Calculated properties

Q: What does optB86b-vdW give for F4LiTl [I41/a]?
A: The cell volume per atom is 12.1 Å3/atom.

Task: estimate the PBE result for Fe3LiO5 [P21].
Answer: ρ 3.48 g/cm³, E_hull (compound itself excluded from the hull) 42 meV atom⁻¹ and E_coh 4.97 eV atom⁻¹

Q: What does LDA give for cubic vacancy-ordered double perovskite I6Rb2Sn (compare: elements)?
A: The volume in the local-density approximation is 38.98 Å3/atom and the LDA-calculated formation enthalpy ΔH_f at 0 K is -0.845 eV atom⁻¹.
In the lab, I6Rb2Sn (Fm-3m) shows a volume of 43.36 Å³/atom (diffraction).

Task: estimate the AFQMC on cohesion (with the RPA's size correction) result for chlorargyrite (AgCl).
Answer: atomisation energy per atom calculated with AFQMC 2.79 eV atom⁻¹ and correlation fraction of the cohesive energy (E_coh^corr/E_coh) 40 %
Experimentally, it has a cohesive energy of 533.3 kJ/mol (298 K).

Q: What does PBE give for Mn2Au [P6/mmm]?
A: The ρ is 11.54 g/cm³, the E_hull (compound itself excluded from the hull) is 177 meV atom⁻¹, the E_coh is 3.49 eV atom⁻¹ and the density of states at the Fermi energy is 0.65 per eV per atom.

Task: estimate the PBE result for Ir3Zn [Pm-3m].
Answer: ρ 18.46 g/cm³, E_coh 5.70 eV atom⁻¹ and density of states at the Fermi energy 1.05 per eV per atom

Task: estimate the r²SCAN result for ZrTe3I2O18 [P-3].
Answer: calculated E_g 1.70 eV

Task: estimate the r²SCAN result for Mn9O8Cl2 [P-4m2].
Answer: ρ 4.15 g/cm³, E_hull (compound itself excluded from the hull) 21 meV atom⁻¹ and E_coh 4.70 eV atom⁻¹

Task: estimate the r²SCAN+rVV10 result for BiCaCs [P4/nmm].
Answer: cell volume per atom 44.4 Å3/atom

Task: estimate the r²SCAN result for GaIrMnOs [F-43m].
Answer: cell volume per atom 13.6 Å3/atom

Q: What does r²SCAN give for Be2H6Mg [P-1]?
A: The calculated direct band gap is 4.53 eV.

Q: What does GW (G0W0@HSE06) give for Na2PdH4 [I4/mmm] (start: HSE06)?
A: The calculated E_g is 4.70 eV.

Task: estimate the PBE result for Cs6Pd2Pt [Cmcm].
Answer: ρ 5.18 g/cm³, E_hull (compound itself excluded from the hull) 85 meV atom⁻¹ and E_coh 1.85 eV atom⁻¹

Task: estimate the PBE result for Co6Nb4Ti3 [R-3m].
Answer: cell volume per atom 13.9 Å3/atom

Q: What does r²SCAN give for Ca2HgO6W [P21/c]?
A: The cell volume per atom is 13.1 Å3/atom.

Q: What does PBE give for Cs4CrS5 [Cc]?
A: The magnetic moment per atom is 0.20 μB per atom.

Task: estimate the r²SCAN+U+rVV10 result for Cl6CrCs2Ti [C2/m] (remark: the magnetic order is undecided).
Answer: magnetic moment per atom 0.00 μB per atom

Task: estimate the r²SCAN+rVV10 result for AsBa3I3 [R3c].
Answer: magnetic moment per atom 0.00 μB per atom

Q: What does HSEsol give for AsCu3S4 [I-42m]?
A: The calculated direct band gap is 1.24 eV, the ρ is 4.61 g/cm³ and the E_hull (compound itself excluded from the hull) is -33 meV atom⁻¹.
As measured, it has a band gap of 1.2 eV and a density of 4.4 g/cm³ (luzonite).

Q: What does r²SCAN give for LiBaPO4 [I-4]?
A: The magnetic moment per atom is 0.00 μB per atom.

Task: estimate the optB86b-vdW result for PdIn4Br4 [P-43m].
Answer: E_form -0.48 eV atom⁻¹

Q: What does r²SCAN give for ClF3MoNa [Cc]?
A: The E_form is -2.33 eV atom⁻¹.

Q: What does r²SCAN give for AlAsO4 [I-4]?
A: The magnetic moment per atom is 0.00 μB per atom.

Task: estimate the r²SCAN result for Cd2Co2Lu4Mg [P2/m].
Answer: magnetic moment per atom 0.17 μB per atom